Computed values

Experiment gives InVO4 (Cmcm) a bulk modulus of 69 GPa (powder, synchrotron X-ray diffraction in a diamond-anvil cell). Calculations on InVO4 [Cmcm] with B3LYP, Reuss's bound, as under hydrostatic pressure yield a bulk modulus K of 81 GPa.
When KBr (Fm-3m) is measured, the bulk modulus is 15 GPa (adiabatic). With LAK, we obtain for rock-salt potassium bromide [Fm-3m] a bulk modulus K of 20 GPa.
In the lab, Ta4AlC3 (P63/mmc) shows a bulk modulus of 261 GPa (high-pressure X-ray diffraction). With LAK, we obtain for Ta4AlC3 [P63/mmc] a bulk modulus K of 246 GPa.
With optB86b-vdW, we obtain for NbRh3 [Pm-3m] a bulk modulus K of 269 GPa.
Calculations on γ-Ni31Si12 with B3LYP yield a bulk modulus K of 183 GPa.
In experiments on BiMn2O5 (Pbam), the bulk modulus is 138 GPa (synchrotron powder XRD in diamond anvil cell). Calculations on orthorhombic BiMn2O5 [Pbam] with HSEsol, Reuss's bound, as under hydrostatic pressure yield a bulk modulus K of 149 GPa.
With PBE+D3, we obtain for orthorhombic beryllium silicon nitride [Pna2_1] a bulk modulus K of 231 GPa.
With r2SCAN+D4, we obtain for chalcopyrite zinc germanium arsenide [I-42d] a bulk modulus K of 72 GPa.
In the lab, As2Te3 (C2/m) shows a bulk modulus of 24 GPa (powder, high-pressure X-ray diffraction). Calculations on alpha-arsenic telluride with r2SCAN+rVV10 yield a bulk modulus K of 26 GPa.
With vdW-DF-cx, we obtain for D03 Fe3Ga a bulk modulus K of 197 GPa.
In experiments on LiCoO2 (R-3m), the bulk modulus is 149 GPa (powder, high-pressure X-ray diffraction). With optB88-vdW, we obtain for layered lithium cobalt oxide [R-3m] a bulk modulus K of 153 GPa.
As measured, Mo (Im-3m) has a bulk modulus of 272.5 GPa (298 K, isothermal). Calculations on body-centered cubic molybdenum with PET-OMat, Reuss's bound at 300 K, on a structure that the potential relaxed and DFT didn't yield a bulk modulus K of 241 GPa.